Calculated properties

| compound | symmetry | case | functional | remark | result | measured |
|---|---|---|---|---|---|---|
| monoclinic Hf5NbC6 | C2/m | +1.2% (001) biaxial strain | DFT (r2SCAN) | - | theoretical band gap 0.00 eV | - |
| trigonal BaCa2F6 | P-3m1 | - | GLLB-SC | doubtful | hole mass (harmonic mean over directions) 2.825 m_e | - |
| NiSi2 | Fm-3m | - | DFT (PBEsol) | - | density of states within about 0.2 eV of the Fermi level 0.298 states/eV per atom; mean Fermi velocity 6.647 10⁵ m/s | - |
| triclinic ordered Sn0.5Ge0.5Se2 | P-1 | - | PET-OMat-S (machine-learned potential) | doubtful: it includes the strain energy of another functional's geometry | formation energy -0.20 eV/atom | - |
| wurtzite aluminum antimonide | - | (0001)-plane biaxial strain: +1.5%, cell clamped out of plane | DFT (PBEsol) | doubtful | mean electronic relative permittivity 12.02; long-wavelength refractive index (mean over directions) 3.467 | unstrained AlSb (F-43m): refractive index 3.4 (approximate); unstrained AlSb (cubic, F-43m): electronic permittivity 10.2 |
| B2 NbRu | - | - | DFT (LDA) | - | density of states within about 0.2 eV of the Fermi level 1.458 states/eV per atom; mean Fermi velocity 3.345 10⁵ m/s | - |
| hexagonal AuAg2Sn | P-6m2 | - | DFT (PBE) | doubtful | density of states within about 0.2 eV of the Fermi level 0.312 states/eV per atom; mean Fermi velocity 11.06 10⁵ m/s | - |
| wurtzite boron phosphide | P63mc | - | DFT (PBEsol) | - | theoretical smallest direct gap 2.691 eV | BP (F-43m): smallest direct gap 4.25 eV (film, photo- and electroreflectance) |
| trigonal Hg3S2Se | P3m1 | - | DFT (PBEsol) | - | volume 26.7 Å³/atom | - |
| orthorhombic ordered Si0.5Ge0.25Sn0.25 | Pmm2 | -0.8% (001) biaxial strain | DFT (PBE) | - | volume 24.5 Å³/atom | - |
| cubic ZrPtGe | F-43m | - | DFT (LDA) | - | electron effective mass 1.10 m_e | - |
| orthorhombic ZrWMo2S8 | Pmm2 | uniaxially strained by +1% along [100] | GFN1-xTB (tight binding) | doubtful: it relaxed to a cell whose proportions differ from the given one's by over 8% | density of states within about 0.4 eV of the Fermi level 0.335 states/eV per atom; energy relative to the unstrained cell 0.754 meV/atom; uniaxial stress, positive in tension 1.196 GPa | - |
| monoclinic ordered Nb0.5Ta0.5VO4 | Pm | +1.5% (001) biaxial strain | MACE-MPA-0 (machine-learned potential) | - | energy relative to the unstrained cell 3.819 meV/atom; mean in-plane stress, positive in tension 3.510 GPa | - |
| SnSb2Se2Te2 | - | 2D sheet | RPBE | doubtful | electron affinity 4.23 eV | - |
| thortveitite-type zinc pyrovanadate | - | - | DFT (PBEsol) | - | lattice constant a 6.438 Å; lattice constant b 8.487 Å; lattice constant c 4.984 Å; density 4.336 g/cm³; mean distance to the nearest neighbour 1.767 Å; β of the conventional cell 104.2 ° | - |
| Yb2SO | P4/mmm | -2% biaxial strain in the (001) plane | DFT (PBE) | doubtful | lattice constant a 3.631 Å; mean distance to the nearest neighbour 2.568 Å; shortest distance from O to its first shell of neighbours 2.568 Å | - |
| rock-salt indium(III) arsenide | Fm-3m | +1.6% (111) biaxial strain | SevenNet-l3i5 (machine-learned potential) | - | lowest optical phonon at the zone centre (negative if imaginary) 42.43 cm⁻¹ | - |
| Mo2S3Se | - | sheet, +1.2% biaxial strain in its plane | HSE06@PBE | doubtful | electron affinity 4.23 eV | - |
| MnFe3Co4 | Cm | +2.4% biaxial strain in the (001) plane | DFT (PBEsol) | doubtful | density of states within about 0.2 eV of the Fermi level 0.982 states/eV per atom | - |
| LaPt3Ga2 | P6/mmm | +2% biaxial strain in the (0001) plane | WC | - | theoretical band gap 0.00 eV | - |
| monoclinic LiTl2Bi3Se6 | C2/m | (010)-plane biaxial strain: +1.5%, cell clamped out of plane | PET-OMat-S (machine-learned potential) | - | energy relative to the unstrained cell 3.061 meV/atom; mean in-plane stress, positive in tension 1.083 GPa | - |
| orthorhombic HfWSiGeO8 | Imm2 | - | DFT (PBEsol) | doubtful | density of states within about 0.4 eV of the Fermi level 0.233 states/eV per atom | - |
| NbSiC2 | P63mc | at 6 GPa | DFT (PBE) | - | density of states at the Fermi level 0.448 states/eV per atom | - |
| hexagonal MgTaInC | P-6m2 | - | SevenNet-l3i5 (machine-learned potential) | - | shear modulus (Hill average) 33.41 GPa; Young's modulus (Hill average) 89.94 GPa; elastic constant C11 197.5 GPa; elastic constant C12 75.69 GPa; elastic constant C13 53.94 GPa; elastic constant C33 136.2 GPa | - |